Calculated properties

formula & symmetry & case & functional & remark & result & expt. \\
\hline
CaIn2S3O & Cm & - & r²SCAN+D3(BJ)-ATM & - & calculated direct band gap 2.031 eV & - \\
NbIrSi & F-43m & on the lattice of NbIrGe & HSE & - & average nearest-neighbour interatomic distance 2.582 angstrom; mean bond length between the Si site and its 4 nearest neighbours 2.582 angstrom & - \\
trigonal GaSiO$_3$ & P-31m & - & GGA-PBEsol & - & heat of formation -2.15 eV/atom & - \\
V4GaSnC2 & P-6m2 & - & RPA@r²SCAN & - & heat of formation -0.46 eV/atom & - \\
MoWO6 & P4/n & - & rev-vdW-DF2 & doubtful & directional harmonic mean hole mass ⟨1/m$_h$*⟩⁻¹ 1.868 m0 & - \\
orthorhombic Ge$_3$Si$_7$ & Imm2 & +1% uniaxial deformation along [010] & r²SCAN & without LO-TO splitting & maximum zone-center phonon frequency (no LO-TO splitting) 501 cm⁻¹ & Ge3Si7 (alloy, Fd-3m): highest zone-centre phonon 499 cm⁻¹ (film, Raman) \\
tetragonal Ag$_2$CuSbTe$_4$ & I-42m & -1% uniaxial deformation along [100] & PET-OMAD-S (machine-learned potential) & - & mean atomic volume 30.4 Å3/atom & - \\
hexagonal Hf$_2$TiMnAl$_3$ & P6mm & - & PBEsol+DMFT & - & long-time d-shell moment in the paramagnet (maximum over sites) 2.021 μB; highest instantaneous on-site magnetic moment of the d electrons 2.769 μB & - \\
inverse Heusler Mn$_2$RuSn & - & - & r²SCAN & - & softest optical mode frequency at q = 0 (negative if unstable) 147.2 cm⁻¹ & - \\
rhombohedral MgCd$_2$ZnTe$_4$ & R3m & - & r²SCAN & - & density ρ 5.158 g cm⁻³; average nearest-neighbour interatomic distance 2.755 angstrom; lattice parameter along the a axis 4.540 angstrom; c-axis lattice parameter 44.63 angstrom; mean bond length between the Cd site and its 4 nearest neighbours 2.817 angstrom & - \\
CuAlSTe & I212121 & - & GGA-PBEsol & - & Debye temperature (elastic) 292.3 K; directional harmonic mean hole mass ⟨1/m$_h$*⟩⁻¹ 0.320 m0 & - \\
triclinic K$_2$TlBiI$_4$Br$_2$ & P1 & - & DD-PBE0 & - & calculated direct band gap 3.311 eV & - \\